Computed values

DFT (r2SCAN) run on Al12Mg16U (I-43m) finished: volume = 19.9 Å³ per atom
DFT (r2SCAN) run on Bi2O5 (C2/c), treated as non-magnetic finished: volume = 13.5 Å³ per atom
DFT (r2SCAN) run on CuPd6Zr (P4/mmm) finished: volume = 15.1 Å³ per atom
r²SCAN+rVV10 run on SrLaPd (Cmcm) finished: volume = 34.5 Å³ per atom
B3LYP run on GeSr2 (Fm-3m), treated as non-magnetic finished: volume = 38.4 Å³ per atom [lab value: GeSr2 (Pnma): volume = 33.67 Å³/atom (diffraction)]
DFT (r2SCAN) run on Nd5S2Se2 (R-3m) finished: volume = 27.2 Å³ per atom
r²SCAN+rVV10 run on Cu (Fm-3m), no spin finished: volume = 11.3 Å³ per atom [lab value: Cu (Fm-3m): volume = 11.81 Å³/atom (diffraction)]
r²SCAN+rVV10 run on Sr2CuSi (R3m) finished: volume = 31.4 Å³ per atom
DFT (r2SCAN) run on Lu5NSi3 (P63/mcm) finished: volume = 19.5 Å³ per atom
DFT (r2SCAN) run on Ag4GaZn (Pnma) finished: volume = 16.4 Å³ per atom
r²SCAN+rVV10 run on HfTi2Ge (P42/n), no spin finished: volume = 17.8 Å³ per atom
r²SCANh run on Al15O32RhZn8 (R-3m) finished: volume = 9.4 Å³ per atom
DFT (r2SCAN) run on Ag3PmTe3 (R-3) finished: volume = 28.4 Å³ per atom
DFT (r2SCAN) run on Cd6InLi12 (R-3) finished: volume = 18.5 Å³ per atom
DFT (r2SCAN) run on Br6KW (Cm) finished: volume = 35.2 Å³ per atom
r²SCAN+rVV10 run on Mg7Tl5 (Cmmm) finished: volume = 23.2 Å³ per atom